lanthanum lutetium oxide (P21/m, #11)
functional: DFT-PBEsol
static dielectric constant: 20
experimental value: LaLuO3 (perovskite, Pnma): static permittivity = 22 (single crystal)

AlSb (F-43m), -3% uniaxial strain along [111]
functional: DFT-PBE
remark: doubtful
static dielectric constant: 13
experimental value: unstrained AlSb (F-43m): static permittivity = 12.04

InGaS2 (P63mc)
functional: PBE+D3(BJ)
remark: doubtful
static dielectric constant: 9

ordered Sc0.5Ga0.5N (R3m, #160), with the lattice vectors of ScInN2
functional: DFT-PBE
static dielectric constant: 17

BaLaGaO4 (I4mm, #107), +3% uniaxial deformation along [001]
functional: DFT-PBE
static dielectric constant: 36

In2Al3PAs4 (Cm)
functional: DFT-PBE
remark: doubtful
static dielectric constant: 14

columbite-type tin(IV) oxide, -2.25% [100] uniaxial strain, lateral dimensions fixed
functional: DFT-PBEsol
static dielectric constant: 13
experimental value: unstrained SnO2 (cassiterite, P42/mnm): static permittivity = 14 (natural mineral grains)

InAl3N4 (P3m1), at 6 GPa
functional: DFT-PBEsol
static dielectric constant: 9

HfSnO4 (Cmmm, #65), under biaxial strain of -0.75% in the (001) plane
functional: DFT-PBEsol
static dielectric constant: 17

ordered Sc0.25Ga0.25Al0.5N (Pm, #6), +1.5% uniaxial deformation along [010]
functional: DFT-PBEsol
static dielectric constant: 11

ordered Sc0.5In0.25Al0.25N (P3m1, #156)
functional: DFT-PBEsol
static dielectric constant: 13

copper(I) gallium oxide (P63/mmc, #194), with the lattice vectors of CuAlO2
functional: DFT-PBEsol
static dielectric constant: 10

MgIn2HfO6 (P-3m1, #164), +0.75% uniaxial deformation along [11-20]
functional: DFT-r2SCAN
static dielectric constant: 19

ordered Mg0.25Zn0.75O (P3m1, #156), under biaxial strain of +2.4% in the (0001) plane
functional: DFT-PBE
remark: doubtful
static dielectric constant: 10

marshite (cuprous iodide), under biaxial strain of -2.25% in the (111) plane
functional: DFT-PBEsol
remark: doubtful
static dielectric constant: 8
experimental value: unstrained CuI (F-43m): static permittivity = 6.5 (experimental value quoted from Hanson et al.)

LiH (Fm-3m), +5.4% shear strain between [110] and [001]
functional: DFT-PBEsol
static dielectric constant: 14
experimental value: unstrained LiH (Fm-3m): static permittivity = 12.9 (298 K, 7Li isotope)

ordered AlP0.5As0.5 (R3m, #160), +3% [0001] uniaxial strain, lateral dimensions fixed
functional: DFT-PBEsol
static dielectric constant: 11

GaAlN2 (P3m1), +2% biaxial strain in the (11-20) plane, other dimensions held
functional: DFT-PBEsol
static dielectric constant: 10

nordenskiöldine (CaB2SnO6)
functional: DFT-PBEsol
static dielectric constant: 9

ordered Si2.25Ge0.75N4 (P1, #1)
functional: DFT-r2SCAN
static dielectric constant: 8

calcite-type ScBO3 (R-3c), at 3 GPa
functional: DFT-PBE
static dielectric constant: 14

ordered ZnS0.5Se0.5 (P3m1, #156), under biaxial strain of +0.75% in the (0001) plane
functional: DFT (LDA)
static dielectric constant: 9

ordered Sn0.5Si0.5O2 (Cmmm, #65)
functional: r2SCAN+D3(BJ)
static dielectric constant: 12

B6N5P (R3, #146), under biaxial strain of -1.2% in the (0001) plane
functional: DFT-PBEsol
static dielectric constant: 8

ordered Cd0.25Zn0.75S0.5Se0.5 (R3m, #160), under biaxial strain of +1.2% in the (11-20) plane
functional: DFT-PBEsol
remark: doubtful
static dielectric constant: 10

gallium mononitride, under biaxial strain of +1.2% in the (11-20) plane
functional: DFT-PBEsol
static dielectric constant: 11
experimental value: unstrained GaN (wurtzite, P63mc): static permittivity = 8.9 (298 K)

cubic barium zirconium oxide, +0.5% uniaxial deformation along [111]
functional: DFT-PBE
remark: doubtful
static dielectric constant: 67
experimental value: unstrained BaZrO3 (Pm-3m): static permittivity = 43 (ceramic, at 1 MHz)

α-quartz silicon(IV) oxide (P3221, #154), +2.4% [0001] uniaxial strain, lateral dimensions fixed
functional: DFT-PBEsol
static dielectric constant: 5
experimental value: unstrained SiO2 (quartz, P3121): static permittivity = 4.58

strontium difluoride (Pnma, #62)
functional: DFT-PBE
static dielectric constant: 11
experimental value: SrF2 (Fm-3m): static permittivity = 6.5 (300 K, 500 Hz to 100 GHz)

wurtzite AlAs (P63mc), +3% biaxial strain in the (0001) plane
functional: DFT (LDA)
remark: doubtful
static dielectric constant: 12
experimental value: unstrained AlAs (zincblende, F-43m): static permittivity = 10.1 (298 K)

BaPbZr2O6 (Pmm2, #25)
functional: DFT-PBEsol
static dielectric constant: 75

ordered W0.5Mo0.5S2 (P-6m2, #187)
functional: PBE+D3(BJ)
static dielectric constant: 12